DFT results

crystal & space group & system & lab value & functional & remark & result \\
\hline
beta-TiPt & - & - & a = 3.192 Å (B2) & PBEsol & - & density ρ 13.01 g/cm^3; average nearest-neighbor distance ⟨d$_{NN}$⟩ 2.721 Å; a 3.142 Å; average Pt-site bond length (8 nearest neighbors) 2.721 Å \\
ordered AlP$_{0.5}$Sb$_{0.375}$As$_{0.125}$ & R3m & (0001) biaxial strain, ε = -4.5% & - & PBEsol & - & out-of-plane strain ε$_{⊥}$ for the (0001) orientation 2.736 % \\
MgAlSi & P4/nmm & - & - & rev-vdW-DF2 & - & bulk modulus B 61 GPa \\
CuAu-ordered GaAs$_{0.5}$Sb$_{0.5}$ & - & (001) biaxial strain, ε = -2.4% & - & r²SCAN & - & strain energy 10.31 meV/atom; average in-plane normal stress (+ tensile, − compressive) -2.765 GPa \\
h-BN & P63/mmc & +2% uniaxial strain along [11-20] & - & rev-vdW-DF2 & - & mean transverse strain ε$_{trans}$ -0.172 % \\
V$_{2}$Te$_{3}$ & R-3 & - & - & LDA & - & total magnetic moment per atom 0.66 μ_B/atom \\
SrO$_{2}$ & Fm-3m & under 4 GPa & SrO2 (I4/mmm) at ambient pressure: density = 4.78 g/cm³ & r²SCAN & - & density ρ 4.168 g/cm^3; average nearest-neighbor distance ⟨d$_{NN}$⟩ 2.492 Å; shortest distance between strontium and a neighbouring atom 2.492 Å \\
CdHgPCl & Pmm2 & +1.2% biaxial strain in the (010) plane & - & PBE & - & a 4.490 Å; length of lattice vector b 4.575 Å; lattice parameter c 5.869 Å; density ρ 5.226 g/cm^3; average nearest-neighbor distance ⟨d$_{NN}$⟩ 2.542 Å; shortest Hg nearest-neighbour distance 2.440 Å \\
HfZrRuN$_{3}$ & P2$_{1}$/m & - & - & revTPSS & - & computed band gap 0.00 eV \\
AgNiCu$_{2}$ & Cm & - & - & EAM (force field) & without LO-TO splitting & highest-frequency Γ mode without LO–TO splitting 242 cm⁻¹ \\
rhombohedral CsGeCl$_{3}$ & R3m & -0.75% uniaxial strain parallel to [1-100] & - & GW (G₀W₀@LDA) & - & computed band gap 3.67 eV \\
ordered In$_{0.4}$Ga$_{0.4}$Al$_{0.2}$P & R3m & -3.6% biaxial (0001) strain at constant perpendicular cell length & - & r²SCAN & - & average nearest-neighbor distance ⟨d$_{NN}$⟩ 2.364 Å; shortest Al nearest-neighbour distance 2.334 Å; longest Al–neighbour distance in the first coordination sphere 2.344 Å \\
AgCrS$_{2}$ & R3m & -2% uniaxial strain parallel to [0001] & AgCrS2 (R3m): ordered moment = 2.66 μB (for Cr, at 1.5 K, by neutron diffraction, on a powder) & r2SCAN+rVV10 & - & largest on-site spin moment 3.045 μB \\
Gd$_{2}$ZnP$_{3}$ & Pnma & - & - & PBE+U & - & average volume per atom 20.9 A^3/atom \\
γ-Mg$_{2}$SiO$_{4}$ & - & - & highest zone-centre phonon = 834 cm⁻¹ (Raman) & PBE & without LO-TO splitting & highest-frequency Γ mode without LO–TO splitting 794 cm⁻¹ \\
L10 NiFe & - & under 10 GPa & Fe0.5Ni0.5 (alloy, Fm-3m) at ambient pressure: saturation moment per atom = 1.65 μB (magnetisation) & PBEsol & - & total magnetic moment per atom 1.61 μ_B/atom \\
Ag$_{2}$Se & I4/mmm & - & - & PBEsol & - & minimum optical phonon frequency ω$_{min}$ at the Γ point (imaginary modes negative) 70.63 cm⁻¹ \\
Y2AuAlTe5 & P3m1 & +2.4% biaxial strain in the (10-10) plane & - & rev-vdW-DF2 & - & average volume per atom 30.7 A^3/atom \\
cubic CaRuO$_{3}$ & - & cell parameters taken from SrRuO$_{3}$ & - & rSCAN & - & total magnetic moment per atom 0.43 μ_B/atom \\
Nb$_{3}$AlC$_{2}$ & P6$_{3}$/mmc & - & - & PBE & - & average volume per atom 13.5 A^3/atom \\
LiSbTe$_{2}$ & P-3m1 & -1% uniaxial strain parallel to [0001] & - & PBEsol & - & strain energy 0.375 meV/atom; uniaxial stress σ (positive in tension) -0.410 GPa \\
YSc$_{2}$InN$_{4}$ & P2/m & - & - & r2SCAN+D3(BJ) & - & bulk modulus B 196 GPa \\
Na4CoP2O8 & P-1 & - & - & r²SCAN & - & largest on-site spin moment 2.690 μB \\
Mn2IrCo & C2/m & at 5 GPa & - & PBEsol & not the ground state & average volume per atom 11.2 A^3/atom \\